Computed values

Task: estimate the PET-MAD-S 1.6 (machine-learned potential) result for Co3O4 (Fd-3m) (-0.75% uniaxial strain along [001]).
Answer: volume 9.0 Å³/atom
Experimentally, unstrained Co3O4 (Fd-3m) has a volume of 9.43 Å³/atom (301 K, diffraction).

Task: estimate the SevenNet-l3i5+D3(BJ) (machine-learned potential) result for ordered CuIn<sub>0.5</sub>Al<sub>0.5</sub>O<sub>2</sub> (P2/m, No. 10) (remark: without LO-TO splitting).
Answer: highest zone-center phonon frequency 719 cm-1

Q: What does PBEsol give for vanadium nitride (P-6m2, No. 187) (on the lattice of TaN)?
A: The mean Fermi velocity is 2.161 10⁵ m/s.

Q: What does PBE give for niobium phosphide (Pnma, No. 62) (remark: doubtful: it includes the strain energy of another functional's geometry)?
A: The formation energy is -0.89 eV/atom.

Q: What does LDA give for NbW<sub>2</sub>MoSi<sub>8</sub> (P2/m, No. 10) (+2.25% biaxial strain in the (010) plane)?
A: The longest distance from Mo to its first shell of neighbours is 2.689 Å and the strain normal to the (010) plane is -1.649 %.

Q: What does PBE+U give for LaBMnO5 (P3_1)?
A: The volume is 12.5 Å³/atom.

Q: What does PBEsol give for CsAuBr2Cl (Cm, No. 8) (sheared by +3.38% between the [100] and [010] axes)?
A: The energy relative to the unstrained cell is 0.555 meV/atom and the shear stress is 0.167 GPa.

Q: What does r2SCAN give for W (Im-3m)?
A: The density of states within about 0.2 eV of the Fermi level is 0.391 states/eV per atom, the mean Fermi velocity is 8.580 10⁵ m/s, the shear modulus (Hill average) is 160.1 GPa, the Young's modulus (Hill average) is 411.8 GPa, the elastic constant C11 is 551.3 GPa and the elastic constant C12 is 205.1 GPa.
Experimentally, it has a shear modulus of 160.6 GPa (293 K), a Young's modulus of 411 GPa (fiber), a C11 of 523 GPa (single crystal, 293 K) and a C12 of 198 GPa (bcc).